Computed values

Ge6 S1 Se2 Te3 (C2/m, No. 12) by PBEsol -> average of the 6 shortest interatomic distances from the Ge site 2.851 Å
Bi1 O6 Pb1 Sb1 (P312, No. 149) by PBE -> electron band mass 0.44 m_0
Fe2 Na1 O8 V3 (R3m, No. 160) by r2SCAN -> magnetization M 0.42 μB/atom
ordered WSe0.5Te1.5 (P3m1, No. 156), uniaxial strain ∥ [1-100]: -4.5% by rev-vdW-DF2 -> cell parameter a 3.368 Å, lattice constant c 13.97 Å, density 9.771 g/cm^3, average nearest-neighbor distance 2.647 Å, shortest Te–neighbor distance in the first coordination shell 2.699 Å, longest Te–neighbour distance in the first coordination sphere 2.737 Å
TiGaSb (Fdd2), +2.4% biaxial strain in the (010) plane by PBEsol -> mean atomic volume 18.6 Å3/atom
Cr1 Fe4 (C2/m, No. 12) by MACE-MPA-0 (machine-learned potential) -> Hill shear modulus 89.28 GPa, Young's modulus (Voigt–Reuss–Hill average) 231.0 GPa
C3 Nb1 Ta2 (P-62m, No. 189), at 4 GPa by AM05 -> calculated VBM–CBM gap 0.00 eV
tetragonal PbTiO3, (100) biaxial strain, ε = +2.4% by PBE (remark: doubtful: it includes the strain energy of another functional's geometry) -> total energy per atom referenced to zero strain -5.337 meV per atom
GdAgGe (P-62m), +1.6% biaxial strain in the (0001) plane by PBEsol -> calculated VBM–CBM gap 0.00 eV
Mg2 O6 Sn1 Zr1 (P4/mmm, No. 123) by LDA (VWN) (remark: doubtful) -> directionally averaged hole effective mass (harmonic mean) 1.416 m_0
O10 Ta3 V1 (Pm, No. 6) by r2SCAN -> calculated VBM–CBM gap 1.72 eV
ordered Cd0.25Zn0.75S0.5Se0.5 (P3m1, No. 156), uniaxial strain ∥ [1-100]: -1.2% by PBE -> ⟨ε⊥⟩ 0.360 %
K2NiF4-type Sr2MoO4, (100) biaxial strain, ε = +1.6% by SevenNet-l3i5 (machine-learned potential) -> mean atomic volume 15.3 Å3/atom
La1 O6 Ti2 Y1 (Fm-3m, No. 225) by SevenNet-0 (machine-learned potential) -> formation energy -3.11 eV per atom
Ca6 Cl6 P1 Sb1 (P4/mmm, No. 123), using the Ca6PAsCl6 cell parameters by PET-OMAD-S (machine-learned potential) -> softest optical mode frequency at q = 0 (negative if unstable) 52.88 1/cm
Ca1 Co4 Si4 Zr1 (C2/m, No. 12), uniaxial strain ∥ [010]: -2.25% by PET-OMat-S (machine-learned potential) -> total energy per atom referenced to zero strain 4.469 meV per atom, uniaxial tensile stress (negative in compression) -4.412 GPa
orthorhombic SiSe2, (100) biaxial strain, ε = -1.5% by LDA (remark: doubtful: it relaxed to a cell whose proportions differ from the given one's by over 8%) -> directionally averaged hole effective mass (harmonic mean) 0.984 m_0, total energy per atom referenced to zero strain 2.772 meV per atom, half-trace of the in-plane stress tensor (compression negative) -1.206 GPa
ferroelectric LiNbO3, shear strain of +6.75% between the [1-100] and [0001] directions by PBE -> electron band mass 1.10 m_0
ordered InTe0.5Se0.5, isolated sheet, under an in-plane biaxial strain of -1% by PBEsol -> E_vac − E_CBM 3.73 eV
1T-HfSe2, (0001) biaxial strain, ε = -0.8% by optB88-vdW (remark: without LO-TO splitting) -> highest Γ-point phonon frequency 224 1/cm
bcc Mo by PBE -> DOS within ~0.2 eV of EF 0.629 states/eV per atom, average vF 7.770 10⁵ m/s, Hill shear modulus 118.7 GPa, Young's modulus (Voigt–Reuss–Hill average) 309.1 GPa, elastic constant C11 461.6 GPa, elastic constant C12 159.1 GPa; vs measured: shear modulus = 122 GPa (298 K), Young's modulus = 324 GPa (wire), C11 = 460 GPa (bcc), C12 = 172.7 GPa (single crystal)
ordered Cd0.5Zn0.5S (R3m, No. 160) by PBE+D4 -> calculated VBM–CBM gap 1.38 eV
epsilon-CoSi by PET-OMat-S+D3(BJ) (machine-learned potential) (remark: without LO-TO splitting) -> highest Γ-point phonon frequency 452 1/cm; vs measured: highest zone-centre phonon = 423.4 cm⁻¹ (B20 cubic, single crystal, 40 K, inelastic neutron scattering)
Pt6 Si6 V1 (P6/mmm, No. 191), at 10 GPa by PBEsol -> calculated VBM–CBM gap 0.00 eV
Cu1 O4 Sn3 (P4mm, No. 99), at 1 GPa by rev-vdW-DF2 -> DOS within ~0.2 eV of EF 0.212 states/eV per atom
elpasolite Rb2NaAlF6 (Fm-3m) by PBEsol+D3 -> calculated smallest direct gap 7.110 eV
Hg1 Se1 Te2 Zn2 (I-4m2, No. 119), using the Cd2HgSeTe2 cell parameters by MACE-MPA-0 (machine-learned potential) -> elastic constant C44 16.91 GPa, ν_VRH 0.232, vL (polycrystal) 2.892 km/s, transverse sound velocity vt of the polycrystalline aggregate 1.709 km/s, θD^el 173.0 K
Al4 Ga1 In1 N6 (Cm, No. 8), (100) biaxial strain, ε = +0.8% by PBEsol -> cell parameter a 11.65 Å, unit cell dimension b 3.211 Å, lattice constant c 7.624 Å, density 4.542 g/cm^3, average nearest-neighbor distance 1.919 Å, shortest In–neighbor distance in the first coordination shell 2.100 Å
Nb1 O8 Ta2 W1 (P2/m, No. 10) by PW91 -> mean atomic volume 11.8 Å3/atom
Ge1 Hf1 O8 Si2 (Pm, No. 6) by SevenNet-0 (machine-learned potential) -> mean atomic volume 9.5 Å3/atom
Al1 Ge2 O6 Ta1 (P4/mmm, No. 123) by LDA (remark: doubtful: it includes the strain energy of another functional's geometry) -> formation energy -2.34 eV per atom
SiGe (Pmma), +1% biaxial strain in the (010) plane by PBEsol -> softest optical mode frequency at q = 0 (negative if unstable) 95.71 1/cm